formula & symmetry & functional & remark & result & measured \\
\hline
indium & I4/mmm & RPBE & - & polycrystalline shear modulus G 4.08 GPa; Young's modulus of a randomly oriented polycrystal 11.7 GPa; polycrystalline Poisson's ratio ν 0.436; elastic constant C$_{11}$ 39.6 GPa; elastic constant C$_{12}$ 22.7 GPa; elastic constant C$_{13}$ 29.6 GPa & shear modulus = 3.68 GPa (A6), Young's modulus = 10.8 GPa (face-centred tetragonal), Poisson's ratio = 0.4498 (293 K), C11 = 45.35 GPa (bct, single crystal, 300 K), C12 = 39.5 GPa (single crystal, 293 K), C13 = 40.5 GPa (single crystal, 293 K) \\
A15 trichromium silicide & - & HSEsol & - & polycrystalline shear modulus G 77.8 GPa; Young's modulus of a randomly oriented polycrystal 187 GPa; polycrystalline Poisson's ratio ν 0.201 & shear modulus = 137 GPa, Young's modulus = 342 GPa (single crystal, Voigt-Reuss mean of ultrasonic elastic constants), Poisson's ratio = 0.286 \\
terbium iron garnet (Tb$_{3}$Fe$_{5}$O$_{12}$) & - & HSE06 & - & polycrystalline shear modulus G 79.6 GPa; Young's modulus of a randomly oriented polycrystal 206 GPa; polycrystalline Poisson's ratio ν 0.294; elastic constant C$_{11}$ 275 GPa; elastic constant C$_{12}$ 113 GPa; elastic constant C$_{13}$ 113 GPa & - \\
perovskite potassium trifluorozincate & Pm$\bar{3}$m & LDA & - & polycrystalline shear modulus G 41.0 GPa; Young's modulus of a randomly oriented polycrystal 108 GPa; polycrystalline Poisson's ratio ν 0.313; elastic constant C$_{11}$ 164 GPa; elastic constant C$_{12}$ 61.5 GPa; elastic constant C$_{13}$ 61.5 GPa & shear modulus = 39.2 GPa (cubic perovskite, 295 K, Hill average of measured single-crystal elastic constants, ultrasonic pulse), Poisson's ratio = 0.289 (perovskite, 295 K, Hill average of measured single-crystal constants, ultrasonic pulse), C11 = 134.5 GPa, C12 = 52.7 GPa \\
cobalt fluoride & P4$_{2}$/mnm & r²SCAN0 & - & polycrystalline shear modulus G 32.3 GPa; Young's modulus of a randomly oriented polycrystal 89.0 GPa; polycrystalline Poisson's ratio ν 0.377; elastic constant C$_{11}$ 128 GPa; elastic constant C$_{12}$ 119 GPa; elastic constant C$_{13}$ 97.0 GPa & shear modulus = 37.71 GPa (rutile, 298 K, Hill average from single-crystal elastic constants, ultrasonic pulse), Poisson's ratio = 0.347 (rutile, 298 K, Hill average from single-crystal elastic constants, ultrasonic pulse) \\
BaV$_{2}$O$_{6}$·H$_{2}$O & P2$_{1}$2$_{1}$2$_{1}$ & B3LYP & it relaxed far from the starting structure & polycrystalline shear modulus G 14.5 GPa; Young's modulus of a randomly oriented polycrystal 34.5 GPa; polycrystalline Poisson's ratio ν 0.191; elastic constant C$_{11}$ 52.0 GPa; elastic constant C$_{12}$ 14.6 GPa; elastic constant C$_{13}$ 10.2 GPa & - \\
rubidium titanyl phosphate & Pna2$_{1}$ & LAK & - & polycrystalline shear modulus G 55.2 GPa; Young's modulus of a randomly oriented polycrystal 138 GPa; polycrystalline Poisson's ratio ν 0.248; elastic constant C$_{11}$ 170 GPa; elastic constant C$_{12}$ 46.6 GPa; elastic constant C$_{13}$ 50.5 GPa & - \\
NbIr & P4/mmm & r²SCAN0 & - & polycrystalline shear modulus G 110 GPa; Young's modulus of a randomly oriented polycrystal 293 GPa; polycrystalline Poisson's ratio ν 0.337; elastic constant C$_{11}$ 481 GPa; elastic constant C$_{12}$ 193 GPa; elastic constant C$_{13}$ 204 GPa & Young's modulus = 268 GPa (L1_0) \\